Compound & Symmetry & Case & Method & Remark & Net moment [μB per atom] & experimental value \\
\hline
cubic AuCo$_{4}$Sc & F-43m & - & LDA & - & 0.91 & - \\
tetragonal CoMn$_{3}$Sn$_{8}$ & P422 & - & HSEsol & - & 0.14 & - \\
CoAu3 & P4/mmm & - & LDA & not the ground state & 0.40 & - \\
triclinic F$_{4}$MoN$_{2}$ & P-1 & under uniaxial strain of +0.8% in the [100] direction & HISS & - & 0.29 & - \\
orthorhombic FePb$_{2}$ & Fmmm & - & LDA & - & 0.00 & - \\
D03 Fe$_{3}$Ge & - & +3% (110) biaxial strain & r2SCAN+SOC & - & 1.87 & unstrained Fe3Ge (Fm-3m): saturation moment per atom = 1.323 μB (saturation magnetisation) \\
tetragonal Cl$_{4}$Fr$_{2}$I$_{2}$Mn & I4/mmm & +1% (001) biaxial strain & TASK & - & 0.33 & - \\
VCoSi & P-62m & - & HISS & - & 0.89 & - \\